First-principles data

CdI2-type manganese diiodide / HSE06 / volume: 38 Å³ per atom
zero-dimensional perovskite tetracesium lead hexabromide / PBE+D3 (remark: the highest of several in any direction) / longitudinal optical phonon frequency at the Γ point: 126 cm-1
paramelaconite (Cu4O3) / LDA / net magnetic moment μ: 0.1 μB per atom
La4Ni3O10 (Cmce) / r2SCAN0 / volume: 12 Å³ per atom [experiment: volume = 12.16 Å³/atom (diffraction)]
α-CsCl (Pm-3m), on the r2SCAN+rVV10 structure / r2SCAN0 / computed minimum vertical gap between the valence and conduction bands: 7.69 eV [experiment: band gap = 8.3 eV]
B1 strontium monoselenide / revPBE / rigidity modulus μ of the isotropic aggregate: 25.5 GPa / Young's modulus (isotropic average): 62.4 GPa / effective isotropic Poisson ratio: 0.224 / elastic tensor component C11: 82.9 GPa / elastic tensor component C12: 15.1 GPa / elastic tensor component C13: 15.1 GPa
Ruddlesden-Popper Sr2TiO4 (I4/mmm) / HSE06+D3 / ω_max(Γ) with LO-TO splitting: 768 cm-1
tetragonal triuranium silicide / OFR2 / U spin moment: 0.00 μB
monoclinic K2EuSiSe5 (P2_1/c) / PBE+D3 / formation energy from the elements: -1.1 eV per atom
Ti2Ag (I4/mmm) / HSE06 / volume: 17 Å³ per atom
Mo5Ge3 (P63/mcm) / revTPSS / volume: 15 Å³ per atom
half-Heusler titanium nickel stannide / r2SCAN / elastic tensor component C33: 247 GPa / elastic tensor component C44: 73.0 GPa / elastic tensor component C66: 73.0 GPa
tetragonal zircon BiVO4 (I41/amd) / r2SCANh / volume: 14 Å³ per atom [experiment: volume = 14.63 Å³/atom (diffraction)]
orthorhombic cesium mercury tin selenide (Cs2HgSn3Se8) (P2_12_12_1), on the r2SCAN+rVV10 structure / GLLB-SC / computed minimum vertical gap between the valence and conduction bands: 2.17 eV [experiment: band gap = 1.96 eV (orthorhombic)]
AlB2-type titanium diboride (P6/mmm) / BEEF-vdW / bulk modulus B_0: 256 GPa [experiment: bulk modulus = 237 GPa]
monoclinic barium zinc vanadium oxide (Ba2ZnV2O8) (P2_1/c) / r2SCAN0 / formation energy from the elements: -2.9 eV per atom
Cs2AgVS4 (Fddd) / rVV10 / cell parameter a: 5.873 Å / length of lattice vector b: 13.961 Å / cell length c: 23.930 Å [experiment: a = 5.846, b = 13.943, c = 24.241 Å (on the paper's own axes)]
type-I clathrate Ba4Au3Ge20 / HSE06 / formation energy from the elements: -0.3 eV per atom
GaF3 (R-3c), on the r2SCAN structure / G0W0@HSE06 / computed minimum vertical gap between the valence and conduction bands: 10.89 eV [experiment: band gap = 9.8 eV]
C15 LuAl2 / SCAN / formation energy from the elements: -0.5 eV per atom
orthorhombic cesium vanadium trioxide (Pbcm) / HSE06 (remark: it relaxed far from the starting structure) / formation energy from the elements: -2.4 eV per atom
chalcopyrite copper aluminium ditelluride / r2SCANh / computed band gap E_g: 2.3 eV [experiment: band gap = 2.06 eV]
Nb3Br8 (R-3m) / LAK (remark: in its own antiferromagnetic order) / net magnetic moment μ: 0.0 μB per atom
rock-salt lanthanum monosulphide / MS2 (remark: the same as without the splitting, since it is a metal in MS2) / ω_max(Γ) with LO-TO splitting: 262 cm-1